InB2P3 (P3m1) was studied in SevenNet-0 (machine-learned potential) (remark: doubtful: the cell is unstable against strain in DFT), where its elastic constant C44 equals 1.79 GPa and its Poisson's ratio ν_H in the Hill approximation equals 0.437.
Within LAK, CuSe (Pmmn) (constrained to the CuTe lattice) (remark: doubtful) is found to have a mean magnitude of the group velocity on the Fermi surface of 4.389 10⁵ m/s.
TaNbRu2 (P4/mmm) was studied in DFT (LDA), where its atomic volume equals 15 Å³ per atom.
Ca3N2 (P-3m1) was studied in PBE0, where its computed direct gap E_g,dir equals 3.684 eV. Experiment gives Ca3N2 (α, anti-bixbyite, Ia-3) a band gap of 1.55 eV.
Within DFT (r2SCAN), GaAl3P2As2 (Pmm2) (under 1.5 GPa pressure) is found to have an a-axis lattice constant of 3.918 angstrom, a unit-cell parameter b of 3.919 angstrom, a c-axis length of 11.06 angstrom, a ρ_calc of 3.545 g/cm3, a mean NN distance of 2.390 angstrom and a shortest center-to-vertex distance in the Al coordination polyhedron of 2.366 angstrom.
Within hybrid DFT (HSE06), Zn5Ge (C2/m) is found to have an atomic volume of 16 Å³ per atom.
TaVB4 (P6/mmm) (2 + 2 superlattice) was studied in rSCAN, where its atomic volume equals 8 Å³ per atom.
Within DFT-PBEsol, AgHg2Cu3 (P-3m1) is found to have a frequency of the lowest Γ-point optical mode (negative values denote imaginary frequencies) of 55.51 1/cm.
Within DFT (LDA), TiP2O6F2 (P-3) is found to have a frequency of the lowest Γ-point optical mode (negative values denote imaginary frequencies) of 98.14 1/cm.
BaSrCuSb2 (Cmc2_1) was studied in DFT-PBEsol, where its bulk elastic modulus equals 38 GPa.
Sr3BrCl5 (Amm2) was studied in DFT (r2SCAN), where its effective mass of electrons equals 0.60 m_e.
Within DFT (r2SCAN), BeZn3S2Se2 (Cmm2) ((001) plane strained biaxially by -1%) is found to have an a-axis lattice constant of 7.539 angstrom, a unit-cell parameter b of 7.583 angstrom, a c-axis length of 5.456 angstrom, a ρ_calc of 4.549 g/cm3, a mean NN distance of 2.247 angstrom and a shortest center-to-vertex distance in the Be coordination polyhedron of 2.149 angstrom.
BeGeN2 (I-42d) was studied in DSH, where its computed E_gap equals 5.1 eV. When BeGeN2 (Pmc21) is measured, the band gap is 4.9 eV (powder, diffuse reflectance).
AgCuPS4 (I-4) (-1.5% biaxial strain in the (001) plane) was studied in r2SCAN+rVV10, where its N(E) within ~0.2 eV of E_F equals 0.694 states/eV per atom, its strain energy per atom equals 1.049 meV atom⁻¹ and its average in-plane stress (σ_xx + σ_yy)/2 (tensile > 0) equals -0.489 GPa.
Within HISS, Ca2NiPd (Immm) is found to have a N(E) within ~0.4 eV of E_F of 0.326 states/eV per atom.
Within vdW-DF-C09, Al4La (I4/mmm) (constrained to the Mg4La lattice) is found to have a N(E) within ~0.2 eV of E_F of 0.643 states/eV per atom.
In2AlGaTeSe3 (Cm) was studied in DFT-PBEsol, where its bulk elastic modulus equals 23 GPa.
YNiAs (P6_3/mmc) was studied in hybrid DFT (HSE06), where its N(E) within ~0.2 eV of E_F equals 0.277 states/eV per atom, its isotropic shear modulus μ (Hill approximation) equals 57.23 GPa, its Young's modulus (Voigt–Reuss–Hill average) equals 147.6 GPa, its Poisson's ratio ν_H in the Hill approximation equals 0.289, its longitudinal sound velocity v_l (polycrystalline) equals 5.301 km/s and its transverse acoustic velocity v_T in polycrystalline form equals 2.888 km/s.
Within PET-OMAD-S (machine-learned potential), Ir4P4TeSe3 (R3) is found to have an atomic volume of 17 Å³ per atom.
TiCu2Ga (P4/mmm) was studied in DFT (r2SCAN), where its electrical resistivity at 300 K equals 27 μΩ·cm.
LaAuSO2 (P2_1) ((001) plane strained biaxially by -1.2%) was studied in DFT (r2SCAN) (remark: without LO-TO splitting), where its highest Γ-point phonon frequency equals 580 1/cm.
Al4P3N (R3m) was studied in DFT-PBEsol, where its frequency of the lowest Γ-point optical mode (negative values denote imaginary frequencies) equals 78.18 1/cm.
Within hybrid DFT (HSE06), ZnY2Sc (P4/mmm) is found to have an atomic volume of 26 Å³ per atom.
AlInGa2N2As2 (Pm) (+3% biaxial strain in the (001) plane) was studied in hybrid DFT (HSE06), where its atomic volume equals 18 Å³ per atom.
Within r2SCAN+D3(BJ)-ATM, SnC (P4_2/mnm) is found to have an atomic volume of 17 Å³ per atom.
InAl3P3As (P3m1) (constrained to the GaAl3P3As lattice) was studied in r2SCAN+D3(BJ), where its frequency of the lowest Γ-point optical mode (negative values denote imaginary frequencies) equals 51.89 1/cm, its ε_∞ (isotropic average) equals 7.894, its mean long-wavelength refractive index equals 2.810 and its extraordinary minus ordinary refractive index equals 0.084.
Within PET-MAD-S 1.6+D3(BJ) (machine-learned potential), Li2CaMgBr4Cl2 (P1) (+2% uniaxial strain along [010]) is found to have a strain energy per atom of 1.148 meV atom⁻¹ and a uniaxial tensile stress (negative in compression) of 0.745 GPa.
LuInSi2O7 (C2) was studied in TM (remark: doubtful: it includes the strain energy of another functional's geometry), where its E_mix (ref. In2Si2O7 and Lu2Si2O7, both C2/m) equals 4.895 meV atom⁻¹.
Within DFT (r2SCAN), δ′-Ti2N ((001) plane strained biaxially by +2%) (remark: without LO-TO splitting) is found to have a highest Γ-point phonon frequency of 640 1/cm.
Tl2Pb2S3 (C2/m) ((001) plane strained biaxially by +1%) was studied in r2SCAN+rVV10+SOC, where its strain energy per atom equals 1.111 meV atom⁻¹ and its average in-plane stress (σ_xx + σ_yy)/2 (tensile > 0) equals 0.667 GPa.
Within hybrid DFT (HSE06), GaAl2N3 (P3m1) is found to have a computed E_gap of 4.3 eV. Experiment gives GaAl2N3 (alloy, P63mc) a band gap of 4.87 eV (film, optical transmittance and reflectance).
Within vdW-DF-cx, Sc2TeSe3 (P-4m2) is found to have a N(E) within ~0.2 eV of E_F of 0.227 states/eV per atom.